Relaxed structures from a DFT study of Er on La's site in LaAlO3 (R-3c)

They can include metastable forms and reference structures, such as a clean host or a free molecule. Learned potentials proposed many of the starting structures, and made any amorphous part.

A periodic cell (Al16ErLa15O48, charge +2), relaxed in DD-RSH-CAM with forces of up to 0.11 eV/Å left:
80
Lattice="-5.3688 3.0997 8.7405 -5.3688 -3.0997 -8.7405 0 -6.1993 8.7405" pbc="T T T"
Er -5.357 -3.394 -5.343
O -6.55 -2.376 -3.548
O -5.232 -4.687 -3.269
O -3.906 -2.374 -3.192
Al -5.366 -3.094 -2.226
La -5.361 -6.151 -1.202
O -6.816 -3.849 -1.243
La -2.727 -1.585 -1.153
O -5.495 -1.51 -1.186
La -8.039 -1.602 -1.111
O -4.126 -3.812 -0.952
Al -2.691 -4.653 -0.013
O -6.598 -5.61 0.837
O -9.282 -0.861 0.877
O -3.897 -0.824 0.893
O -7.881 -3.175 1.148
O -2.506 -3.092 1.13
La -5.353 -3.028 1.066
O -3.956 -5.442 1.2
O -6.598 -0.785 1.179
O -1.108 -0.648 1.291
O -4.784 -7.699 2.195
Al -5.496 -5.983 2.194
Al -8.054 -1.544 2.171
Al -2.656 -1.501 2.172
O -6.914 -6.733 3.201
La -2.675 -4.6 3.249
O -5.495 -4.518 3.173
O -9.526 -2.304 3.155
O -4.106 -2.256 3.162
O -8.248 0.011 3.227
O -2.811 0.092 3.166
O -4.218 -7.003 3.345
La -8.112 -4.603 3.291
La -5.337 -0.01 3.272
O -6.814 -2.242 3.428
O -1.422 -2.219 3.431
Al -5.377 -3.084 4.351
Al -8.006 1.462 4.373
O -9.351 -3.955 5.334
O -3.955 -3.936 5.273
O -6.593 0.699 5.28
O -2.632 -6.258 5.441
La -2.728 -1.553 5.45
La -5.457 -6.183 5.507
O -6.65 -3.93 5.52
O -1.27 -3.919 5.536
La -8.014 -1.561 5.458
O -5.261 -1.617 5.524
O -3.904 0.691 5.545
O -8.024 -6.276 5.605
Al -2.714 -4.649 6.53
Al -5.366 -0.028 6.534
Al -8.076 -4.647 6.57
O -4.122 -5.405 7.523
O -2.842 -3.056 7.546
O -6.813 -0.758 7.528
O -5.513 1.556 7.531
O -8.166 -3.052 7.571
La -5.37 -3.097 7.614
O -9.546 -5.296 7.723
O -6.783 -5.373 7.757
O -4.124 -0.723 7.8
O -1.413 -5.365 7.86
Al -5.368 2.929 8.638
Al -5.355 -6.197 8.711
Al -2.687 -1.573 8.713
O -6.622 -2.379 9.669
La -7.949 -4.672 9.79
La -2.754 -4.645 9.828
La -5.358 -0.051 9.813
O -5.253 -4.69 9.869
O -3.933 -2.348 9.93
Al -5.384 -3.103 10.917
O -6.854 -3.862 11.897
O -5.521 -1.507 11.947
O -4.182 -3.826 12.185
Al -2.684 -4.638 13.082
Al -5.389 -0.033 13.102
La -5.388 -3.115 14.158

A periodic cell (Al16ErLa15O48), relaxed in DD-RSH-CAM:
80
Lattice="-5.3688 3.0997 8.7405 -5.3688 -3.0997 -8.7405 0 -6.1993 8.7405" pbc="T T T"
Al -5.368 -3.101 -8.725
Er -5.329 -3.119 -5.524
Al -5.374 -6.181 -4.376
Al -8.035 -1.561 -4.389
Al -2.704 -1.556 -4.375
O -6.523 -2.429 -3.587
O -5.224 -4.726 -3.173
O -3.881 -2.387 -3.146
Al -5.365 -3.102 -2.216
O -6.845 -3.801 -1.224
O -5.519 -1.488 -1.201
La -5.362 -6.19 -1.112
La -2.686 -1.557 -1.11
La -8.057 -1.549 -1.091
O -4.15 -3.81 -0.895
O -6.584 -5.49 0.891
O -9.271 -0.842 0.888
O -3.904 -0.847 0.891
La -5.374 -3.097 1.095
O -3.902 -5.503 1.202
O -7.934 -3.164 1.184
O -2.546 -3.158 1.185
O -6.594 -0.823 1.206
O -5.239 -7.861 1.254
O -1.176 -0.819 1.271
Al -5.373 -6.214 2.193
Al -8.071 -1.541 2.184
Al -2.674 -1.541 2.193
O -6.86 -6.889 3.155
O -5.493 -4.584 3.181
O -4.152 -2.266 3.165
O -9.57 -2.196 3.162
O -8.276 0.067 3.186
O -2.843 0.073 3.171
La -8.046 -4.664 3.269
La -2.685 -4.65 3.272
La -5.351 0.002 3.269
O -4.176 -6.935 3.483
O -6.846 -2.254 3.458
O -1.459 -2.229 3.482
Al -5.372 -3.099 4.367
O -9.276 -3.945 5.259
O -3.913 -3.937 5.274
O -6.588 0.712 5.259
O -2.554 -6.258 5.543
La -5.378 -6.212 5.457
O -5.247 -1.611 5.543
La -8.062 -1.545 5.462
La -2.684 -1.543 5.456
O -7.916 -6.284 5.56
O -6.593 -3.937 5.558
O -1.221 -3.935 5.567
O -3.881 0.709 5.574
Al -8.05 -4.649 6.551
Al -2.686 -4.649 6.554
Al -5.368 -0.005 6.551
O -4.146 -5.372 7.536
O -6.837 -0.713 7.537
O -9.52 -5.352 7.551
La -5.364 -3.103 7.635
O -8.181 -3.034 7.551
O -2.81 -3.041 7.559
O -5.503 1.61 7.565
O -6.825 -5.353 7.832
O -1.455 -5.366 7.849
O -4.148 -0.717 7.832
Al -5.37 -6.196 8.733
Al -8.052 -1.552 8.739
Al -2.688 -1.552 8.733
O -6.594 -2.388 9.64
La -8.065 -4.652 9.839
La -2.686 -4.648 9.839
La -5.375 0.006 9.839
O -5.237 -4.711 9.916
O -3.903 -2.385 9.938
Al -5.373 -3.099 10.92
O -6.85 -3.823 11.9
O -5.504 -1.475 11.921
O -4.158 -3.806 12.212
La -5.376 -3.094 14.209

A periodic cell (Al16ErLa15O48, charge +1, net moment 1 μB), relaxed in DD-RSH-CAM with forces of up to 0.10 eV/Å left:
80
Lattice="-5.3688 3.0997 8.7405 -5.3688 -3.0997 -8.7405 0 -6.1993 8.7405" pbc="T T T"
Al -5.356 -3.094 -8.718
Er -5.472 -3.244 -5.559
Al -8.022 -1.561 -4.384
O -6.546 -2.469 -3.575
O -3.927 -2.377 -3.25
O -5.215 -4.724 -3.179
Al -5.426 -3.141 -2.202
O -5.458 -1.482 -1.268
O -6.826 -3.799 -1.187
La -5.368 -6.193 -1.108
La -8.08 -1.55 -1.08
O -4.115 -3.767 -0.954
La -2.62 -1.523 -1.028
Al -2.688 -4.649 -0.012
O -6.616 -5.523 0.9
O -3.945 -0.872 0.91
O -9.293 -0.848 0.93
O -3.95 -5.513 1.123
La -5.371 -3.101 1.087
O -7.933 -3.171 1.189
O -2.59 -3.18 1.209
O -1.222 -0.873 1.179
O -6.638 -0.796 1.202
O -5.269 -7.896 1.319
Al -5.368 -6.207 2.2
Al -8.09 -1.57 2.19
Al -2.694 -1.549 2.187
O -5.488 -4.528 3.131
O -2.766 0.101 3.121
O -6.817 -6.846 3.226
O -9.554 -2.234 3.172
O -4.121 -2.234 3.216
La -8.047 -4.658 3.264
La -2.696 -4.652 3.258
La -5.318 0.017 3.272
O -8.39 0.085 3.299
O -4.085 -6.782 3.472
O -6.833 -2.208 3.451
O -1.419 -2.178 3.457
Al -5.373 -3.093 4.359
Al -0.001 -3.098 4.366
O -9.299 -3.969 5.282
O -3.936 -3.969 5.276
O -6.609 0.692 5.267
La -5.393 -6.175 5.434
O -6.622 -3.951 5.516
O -1.248 -3.941 5.532
La -8.021 -1.585 5.478
La -2.706 -1.565 5.462
O -3.898 0.676 5.521
O -7.95 -6.308 5.6
O -2.555 -6.302 5.601
O -5.275 -1.637 5.572
Al -5.366 -0.004 6.544
Al -8.049 -4.656 6.559
Al -2.687 -4.653 6.558
O -8.15 -3.023 7.533
O -2.802 -3.025 7.536
O -5.45 1.637 7.533
O -4.119 -5.359 7.572
O -9.493 -5.323 7.611
O -6.811 -0.681 7.581
La -5.36 -3.114 7.65
O -6.8 -5.344 7.82
O -1.422 -5.339 7.845
O -4.121 -0.696 7.813
Al -5.361 -6.179 8.732
Al -2.687 -1.553 8.731
O -6.625 -2.406 9.658
La -8.082 -4.649 9.825
La -2.678 -4.611 9.837
La -5.372 -0.041 9.829
O -5.235 -4.716 9.929
O -3.933 -2.374 9.909
Al -5.371 -3.104 10.919
O -6.808 -3.849 11.913
O -5.509 -1.481 11.916
O -4.123 -3.794 12.196
Al -8.022 -4.585 13.084
La -5.349 -3.087 14.207
